Calculated properties

monoclinic Na3Li2IO6 (C2/m) by r2SCAN → mean atomic volume 11.6 Å^3/atom
orthorhombic CaY2Te3 (Immm), wavelength: 633, thickness: 200 by PBEsol → smallest eigenvalue of the plasma frequency tensor 3.76 eV, intermediate-to-maximum principal plasma frequency ratio 1, optical transmission window width above the lowest-energy plasmon 0.00 eV, reflectivity at 633 nm 14 %, plasmonic quality factor −ε_1/ε_2 at 633 nm 0.00, color coordinate L* 49
orthorhombic NaAgI2 (Pmn2_1) by r2SCAN → density ρ 4.04 g/cm3, energy relative to the most stable decomposition products 49 meV atom⁻¹, cohesion energy 2.46 eV atom⁻¹
Na2MgSi5O12 (P2/c) by r2SCAN → mean atomic volume 10.2 Å^3/atom [measured: volume 10.20 Å³/atom (diffraction)]
cubic K4Mg4H3F9 (Pm-3n) by r2SCAN → fully quasi-harmonic mean linear thermal expansivity at T = 300 K computed with r2SCAN 20.9 ppm/°C, percentage of the positive CTE contribution offset by negative-Grüneisen modes at 300 K (r2SCAN) 0.0 %
orthorhombic Ag2InS2I (Cmc2_1) by r2SCAN+rVV10 → density ρ 5.53 g/cm3, cohesion energy 3.21 eV atom⁻¹
ZnCoO2 (R-3m) by r2SCAN+U → formation energy from the elements -1.41 eV atom⁻¹
hexagonal SrPdP (P6_3/mmc) by r2SCAN → density ρ 5.64 g/cm3, DOS(E_F) 0.45 per eV per atom
orthorhombic Na2NiSe2 (Cmc2_1), gap: own, wavelength: 589, thickness: 500 by r2SCAN → computed offset of the absorption edge above E_g 0.42 eV, computed E_P at the smallest direct gap 0.04 eV, polarization-dependent absorption edge shift 0.06 eV, absorption coefficient at 589 nm 10.49 per μm, maximum theoretical power conversion efficiency (PCE) of a solar absorber layer 500 nm thick 16.7 %, index of refraction at 589 nm 3.15
Mg3CuAl3Si2 (P-62m) by PBEsol, fully quasi-harmonic → mean linear thermal expansion coefficient at 300 K (full QHA, PBEsol) 17.2 ppm/°C
tetragonal LiBF4 (I4_1/a) by r2SCAN → formation energy from the elements -3.14 eV atom⁻¹ [measured: LiBF4 (P3121): formation enthalpy -1838.4 kJ/mol, or -3.1756 eV/atom (298 K)]
hexagonal NH3 (P6_3/mmc) by r2SCAN+rVV10 → formation energy from the elements -0.26 eV atom⁻¹
K4MgZnO4 (Pbam) by r2SCAN → density ρ 3.08 g/cm3, energy relative to the most stable decomposition products 18 meV atom⁻¹, cohesion energy 3.48 eV atom⁻¹
Mg2Zn2TeSe3 (Amm2) by r2SCAN+rVV10 → mean atomic volume 25.8 Å^3/atom
orthorhombic PtGa2 (Cmce) by r2SCAN+rVV10 → formation energy from the elements -0.56 eV atom⁻¹
trigonal Ac2GeCl2 (P-3m1) by HSE06 → computed E_g^dir 1.12 eV
orthorhombic Cs2KAsO4 (Imm2) by r2SCAN → mean atomic volume 23.0 Å^3/atom
tetragonal BaMg2V2O8 (I4_1/acd) by r2SCAN → Λ at κ_cum/κ_L = 0.5 (r2SCAN phonon BTE, 300 K) 17.9 nm, four-phonon (4ph) share of scattering among the phonons responsible for heat transport at 300 K from the Peierls–Boltzmann equation in r2SCAN 9 %
ullmannite-type PdSbS by PBEsol → ω_log 17.8 meV, λ_L (clean limit) 89 nm, intrinsic coherence length ξ_0 611 nm, λ × mean-squared phonon energy 223 meV²
monoclinic LiPb3BiO5 (Cm) by HSE06 → computed E_g^dir 3.14 eV, density ρ 7.03 g/cm3, energy relative to the most stable decomposition products 37 meV atom⁻¹
monoclinic CuHS (P2_1) by r2SCAN+D4 → computed energy band gap 1.87 eV
orthorhombic CaAuIn2 (Cmcm) by r2SCAN → formation energy from the elements -0.64 eV atom⁻¹
tetragonal AgLuTe2 (P-42_1m) by r2SCAN → ε_inf 9.76, min. optical phonon freq. (Γ point) 36 1/cm, highest phonon frequency 159 1/cm
orthorhombic Sr3TiNb2O10 (Cmcm) by r2SCAN → highest zone-centre vibrational wavenumber excluding the longitudinal-optical (LO) shift 845 1/cm